Simulation summary

HSE06 run on Lu5BiS4 (space group Immm, #71) finished: DOS near E_F (about ±0.2 eV) = 0.358 states/eV per atom
HSEsol run on Ca3SiO (space group Imma, #74), [100] axis strained uniaxially by -2% finished: computed band gap E_g = 0.49 eV; vs expt.: unstrained Ca3SiO (Imma): band gap = 0.87 eV (powder, diffuse reflectance)
HSE06 run on Na5CuO2Te (space group P4/mmm, #123) finished: lattice parameter a = 4.708 Å, unit-cell edge length c = 8.432 Å, mass per unit volume = 3.004 g/cm^3, average nearest-neighbor distance ⟨d_NN⟩ = 2.275 Å, minimum first-shell distance around Na = 2.369 Å, longest Na–X distance (X = first-shell neighbor) = 2.418 Å
DD-PBE0+SOC run on CTe2 (space group P42/mnm, #136) finished: computed direct band gap = 2.101 eV
rev-vdW-DF2 run on HfS2Br2 (space group C2/m) finished: computed direct band gap = 1.609 eV
r2SCAN run on Cs3RhO4 (space group I4/mmm) finished: maximum spin magnetic moment on a single atom = 0.937 μB
r2SCAN+D3(BJ) run on NiS2 (space group P63mc, #186) finished: computed band gap E_g = 0.00 eV; vs expt.: NiS2 (vaesite, Pa-3): band gap = 0.27 eV (300 K, approximate value)
r2SCAN run on MgHg4Zn2S7 (space group Imm2) finished: directionally averaged hole effective mass (harmonic mean) = 0.277 m_e
LDA run on ordered Cd0.5Hg0.5Se0.25Te0.75 (space group Ima2, #46) (remark: doubtful: it includes the strain energy of another functional's geometry) finished: heat of formation = -0.21 eV atom⁻¹
PBEsol run on MgBeZn4Se6 (space group P3m1, #156) finished: electron band mass = 0.12 m_e
CHGNet 0.3.0 (machine-learned potential) run on W5Ge3 (space group I4/mcm, #140), applied [100]–[001] shear of +1.5% finished: strain energy = 0.286 meV/atom, shear stress = 0.435 GPa
PET-OMat-S (machine-learned potential) run on TiMoMgC (space group P63mc) finished: min. optical phonon freq. at Γ (imag. as negative) = 47.93 cm⁻¹